At the PBE level, BiSb3Se2Te4 [Pm] shows a volume per atom of 33.6 Å3/atom.
According to PBEsol, scheelite-type RbTcO4 [I41/a] has a volume per atom of 18.5 Å3/atom. Experiment gives it a volume of 18.70 Å³/atom (diffraction).
At the PBE level, Cs3KAg2SbBi [Pm] shows a volume per atom of 42.8 Å3/atom.
According to PBE, Ag3NbTe2S2 [Cmm2] has a volume per atom of 30.5 Å3/atom.
At the PBE level, In3P2Sb [I-4m2] shows a volume per atom of 29.5 Å3/atom.
According to MACE-MPA-0 (machine-learned potential), AuAlGa [F-43m] has a volume per atom of 19.0 Å3/atom.
At the PBEsol level, Al7InSb7As [Cm] shows a volume per atom of 29.1 Å3/atom.
According to LDA, B3 aluminum monophosphide has a volume per atom of 20.2 Å3/atom.
At the optB88-vdW level, V2W2S7Se [Pm] shows a volume per atom of 18.3 Å3/atom.
According to PET-MAD-S 1.6+D3(BJ) (machine-learned potential), Ga2Al3As5 [R3m] has a volume per atom of 22.5 Å3/atom.
According to PET-OMat-S (machine-learned potential), InNbO3 [R3m] has a volume per atom of 14.3 Å3/atom.
According to PBEsol, HfZrTi2VN5 [Imm2] has a volume per atom of 10.2 Å3/atom.